First-principles data

The (11-20) face of trigonal InAlPAs in P3m1 (6.2 Å film) was studied in PBE, where its VBM depth below vacuum equals 5.39 eV.
CuAl2-type AgIn2 was studied in PET-MAD-S 1.6 (machine-learned potential), where its cell volume per atom equals 22.5 Å3/atom. As measured, it has a volume of 22.17 Å³/atom (diffraction).
Within MACE-MPA-0 (machine-learned potential), PbCrO4 in Cmmm is found to have an incompressibility of 145 GPa. When PbCrO4 (P21/c) is measured, the bulk modulus is 57 GPa (powder, 295 K, X-ray diffraction in a diamond cell).
beta-GaSe in P63/mmc was studied in PBE+D3(BJ)+SOC, where its calculated E_gap equals 0.85 eV. When it is measured, the band gap is 2.0 eV.
trigonal Mg2Zn2S3Se in P3m1 was studied in HSEsol, where its calculated largest energy gap near the Fermi level equals 2.899 eV and its calculated HOMO-LUMO energy gap ΔEHL equals 2.899 eV.
A 2D sheet of graphite (C) in P6_3/mmc (1 layer) was studied in LDA, where its cleavage energy Ecl equals 0.14 J/m2.
Within PBEsol, the (010) face of monoclinic CaPbF4 in P2_1/m (3.8 Å film) is found to have a VBM depth below vacuum of 7.09 eV.
The (001) surface of rutile HfO2 in P42/mnm (6.4 Å film) was studied in PBEsol, where its calculated Eg^dir equals 4.288 eV. Experiment gives bulk HfO2 (monoclinic, P21/c) a smallest direct gap of 5.61 eV (powder, 300 K, diffuse reflectance).
orthorhombic ordered CoGe0.25Si0.75 in Amm2 was studied in LDA, where its net spin moment equals 0.13 μ_B/atom.
Within PBEsol, N_O (site 1 of 5) in orthorhombic ordered W0.75Mo0.25O3 in Amm2 (1 in 24) (remark: doubtful: it includes the strain energy of another functional's geometry) is found to have an energy of substitution of 4.54 eV.
Within PBE+D3, the (11-20) face of trigonal ordered Mg0.5Cd0.5Se in P3m1 (8.6 Å film) is found to have an electron affinity χ of 4.01 eV.
Within revPBE, the (001) face of monoclinic GeSiN2O in P2_1 (14.4 Å film) is found to have an electron affinity χ of 3.34 eV.
α-Nb2C in Pnma was studied in PBEsol, where its lattice parameter along the a axis equals 10.86 Å, its lattice constant b equals 3.071 Å and its lattice constant c equals 4.946 Å.
Within PBE, the (010) face of orthorhombic ordered PdSi0.5Ge0.5 in Pmc2_1 (6.2 Å film) (remark: doubtful: it includes the strain energy of another functional's geometry) is found to have a surface energy σ of 1.39 J/m2.
Within PBE, the (001) face of orthorhombic Fe2Ni3 in Immm (6.3 Å film) is found to have a mean nearest-neighbor separation of 2.443 Å, a film thickness t from the outermost nuclear positions of 4.891 Å and a smallest interatomic separation of 2.443 Å.
Within PBE, Cs4TlIn3I8 in P-3m1 is found to have a mass density of 4.183 g cm⁻³, a mean nearest-neighbor separation of 3.666 Å, a lattice parameter along the a axis of 10.35 Å, a lattice constant c of 8.962 Å, a Tl–neighbour distance averaged over the 6 closest atoms of 3.608 Å and an In–neighbour distance averaged over the 6 closest atoms of 3.594 Å.
The (100) face of tetragonal SnO2 in I-4 (10.0 Å film) was studied in PBE, where its surface energy σ equals 0.07 J/m2.
Sn_Ga (4-fold site) in beta-Ga2O3 (8.33% Sn) was studied in r2SCAN, where its lattice parameter along the a axis equals 12.38 Å, its lattice constant b equals 3.076 Å, its lattice constant c equals 5.936 Å, its mean dopant–neighbour distance over the 4 closest atoms equals 2.008 Å and its lattice volume change on a per-atom basis equals 3.468 %.
high-temperature BaSiO3 was studied in vdW-DF-cx (remark: doubtful: it includes the strain energy of another functional's geometry), where its ΔHf equals -3.13 eV atom⁻¹. Experiment gives BaSiO3 (P212121) a formation enthalpy of -1623.6 kJ/mol (298 K).
The (11-20) face of hexagonal PdNi in P-6m2 (6.6 Å film) was studied in r2SCAN (remark: doubtful: it includes the strain energy of another functional's geometry), where its surface energy σ equals 1.63 J/m2.
Within rSCAN, neutral N_i in rhombohedral ordered Sn1.5Ge1.5N4 in R-3m (28-atom cell, from the pure elements) (remark: doubtful: it includes the strain energy of another functional's geometry) is found to have a defect formation enthalpy ΔHf of 3.78 eV.
Within PBE, Si_As in tetragonal B2AsSb in P-4m2 (1 in 8) is found to have a lattice parameter along the a axis of 3.560 Å, a lattice constant c of 5.062 Å, a mean dopant–neighbour distance over the 4 closest atoms of 2.083 Å and a lattice volume change on a per-atom basis of -0.621 %.
Within LDA, monoclinic ordered Sn0.25Ge0.125Si0.625 in Pm is found to have a cell volume per atom of 23.1 Å3/atom.
Within PET-OMAD-S+D3(BJ) (machine-learned potential), In substituting for Mg (site 3 of 3) in Mg5ZnO6 in C2/m (1 in 10) is found to have an energy of substitution of 5.05 eV.
Within PBE0@PBE, trigonal Pd3P2S8 in P-3m1 is found to have a calculated E_gap of 3.32 eV. Experimentally, Pd3P2S8 (P-3m1) has an optical gap of 2.2 eV (trigonal, approximate).
Within PBE, Ti in Fm-3m is found to have a DOS near EF (about ±0.2 eV) of 1.718 states/eV per atom and a Fermi velocity averaged over the Fermi surface of 3.392 10⁵ m/s.
Within PBE, the (100) surface of KMgSb in P4/nmm (4.8 Å film) is found to have a VBM depth below vacuum of 3.11 eV.
Within PBE, monoclinic HfTiTa2Si8 in Pm is found to have a DOS near EF (about ±0.4 eV) of 0.418 states/eV per atom.
The (11-20) surface of θ-TaN in P-6m2 (8.8 Å film) was studied in PBEsol, where its workfunction equals 4.49 eV. Measurements on TaN (phase not stated) find a work function of 4.3 eV (film, approximate, gate metal).
The (010) face of orthorhombic TiGe2 in Immm (3.5 Å film) was studied in PBE (remark: doubtful), where its DOS near EF (about ±0.2 eV) equals 0.229 states/eV per atom.
Within PBEsol, a neutral W-on-Al antisite (next to 8 Al, 1 Ti and 3 W) in TiWAl6 in C2/m (24-atom cell) is found to have a DOS near EF (about ±0.4 eV) of 0.488 states/eV per atom.
Within PBEsol, the (001) surface of Ni in Fm-3m (6.9 Å film) is found to have a net spin moment of 0.66 μ_B/atom.